DFT results

Compound; Space group; Case; observed; Method; Remark; Result
Al3Co2; P-3m1; -; -; HSE06; -; compression modulus 156 GPa
ordered Sc0.5Al0.5N; P3m1; -; -; r2SCAN0; -; calculated band gap E_g 5.64 eV
Ge13C; I-4m2; +2% biaxial strain in the (001) plane; -; r2SCAN; -; "electronic DOS in a window of about ±0.4 eV centered on the Fermi energy 0.086 states/eV per atom; E(ε) − E(0) 7.558 meV/atom; direction-averaged in-plane stress σ_ip (positive for tension) 2.764 GPa"
blue gold (In2Au); -; -; -; PBEsol+D3; -; "electronic DOS in a window of about ±0.2 eV centered on the Fermi energy 0.329 states/eV per atom; mean carrier speed at the Fermi energy 11.94 10⁵ m/s"
TiZrClF5; I4mm; -; -; vdW-DF-C09; "not the ground state; doubtful: it includes the strain energy of another functional's geometry"; energy of mixing ΔE_mix (reference states: ZrTiF6 and ZrTiCl6, both in space group Fm-3m) 25.53 meV/atom
TiSi4C5; I-4; biaxially strained by +2.4% in the (001) plane; -; PBEsol; -; "E(ε) − E(0) 11.83 meV/atom; direction-averaged in-plane stress σ_ip (positive for tension) 7.099 GPa"
Ru2YGe2; I4/mmm; -; volume = 17.56 Å³/atom (diffraction); HSE06; -; volume per atom 17.5 Å³ per atom
Sn2InLiO6; R3; -; -; r2SCAN; -; static k value 12.6
ZnAuLaAs2; P3m1; -; -; PET-OMat-S (machine-learned potential); without LO-TO splitting; maximum zone-center phonon frequency (no LO-TO splitting) 184 cm^-1
SnV2; I4/mmm; -; -; PBEsol; without LO-TO splitting; maximum zone-center phonon frequency (no LO-TO splitting) 276 cm^-1
Al5NbTi2; Pmm2; -; -; PBEsol; -; E_f -0.39 eV per atom
AlHf2C; R-3m; -; -; r2SCAN+rVV10; -; E_f -0.76 eV per atom
Ga6InP7; R3m; -; -; r2SCAN; without LO-TO splitting; maximum zone-center phonon frequency (no LO-TO splitting) 392 cm^-1
AlLaGe2; P-3m1; -; -; PET-MAD-S 1.6 (machine-learned potential); without LO-TO splitting; maximum zone-center phonon frequency (no LO-TO splitting) 284 cm^-1
LiMgIrSn; F-43m; -; -; r2SCAN; -; "electronic DOS in a window of about ±0.2 eV centered on the Fermi energy 0.396 states/eV per atom; mean carrier speed at the Fermi energy 8.007 10⁵ m/s; intraband plasma frequency ω_p (isotropic average) 6.656 eV; ρ × λ (directional average) 9.576 10⁻¹⁶ Ω m²"
strontium disilicide; P-3m1; -; -; TPSS; doubtful: it includes the strain energy of another functional's geometry; energy difference ΔE with respect to the I41/amd phase 3.10 meV/atom
Ni2PdVGe2; P4mm; at p = 5 GPa; -; r2SCAN; -; volume per atom 13.0 Å³ per atom
KTl2InBr4; P2/m; -2.4% biaxial strain in the (100) plane, other dimensions held; -; r2SCAN; -; "average nearest-neighbor distance ⟨d_NN⟩ 3.254 angstrom; minimum first-shell distance around Br 3.234 angstrom; distance from bromine to the furthest atom in its first coordination sphere 3.312 angstrom"
trilithium tantalate; C2/m; biaxially strained by +2% in the (001) plane; -; r2SCAN; doubtful: two programs disagree under PBEsol; static k value 84.8
ordered W0.5Mo0.5Rh; I4/mmm; -; -; PET-OMAD-S (machine-learned potential); without LO-TO splitting; maximum zone-center phonon frequency (no LO-TO splitting) 234 cm^-1
W2Ca3O9; R-3m; -; -; PBEsol; -; E_f -2.68 eV per atom
ordered Mg0.2Cd0.2Zn0.6O; R3m; -; -; r2SCAN; without LO-TO splitting; maximum zone-center phonon frequency (no LO-TO splitting) 638 cm^-1
Ga3AlN2P2; Cm; +1.5% uniaxial strain along [010]; -; PBEsol; without LO-TO splitting; maximum zone-center phonon frequency (no LO-TO splitting) 562 cm^-1
NbHfZrN3; P3m1; -; -; vdW-DF3-opt1; -; volume per atom 11.4 Å³ per atom
W3Ta2C5; P-6m2; -; -; SevenNet-0 (machine-learned potential); -; "single-crystal elastic constant C44 103.2 GPa; ν (Hill average) 0.345; polycrystalline longitudinal sound velocity 5.791 km s⁻¹; transverse sound velocity v_t of the polycrystalline aggregate 2.818 km s⁻¹; Debye characteristic temperature from elastic data 423.0 K"
ordered BeSiP0.5As1.5; C2; -; -; rVV10; -; hole eff. mass (directional harmonic avg.) 0.267 m0
AgMgCsS2; Cmme; -; -; HSE06; -; distance from sulfur to the furthest atom in its first coordination sphere 2.471 angstrom
LaAgPt2Al2; Cccm; -; -; PET-OMAD-S (machine-learned potential); -; E_f -0.82 eV per atom
ordered In0.25Al0.75As; Pmm2; -; -; WC; -; calculated lowest direct bandgap 1.107 eV
RuO2; P42/mnm; +0.5% uniaxial strain along [100]; unstrained RuO2 (P42/mnm): volume = 10.46 Å³/atom (diffraction); r2SCAN+SOC; -; volume per atom 10.4 Å³ per atom
ZnNiRuY2; Imm2; biaxially strained by -2% in the (001) plane; -; MACE-MPA-0 (machine-learned potential); without LO-TO splitting; maximum zone-center phonon frequency (no LO-TO splitting) 197 cm^-1
AuTa; Cmcm; -; -; HSE12s; -; calculated band gap E_g 0.00 eV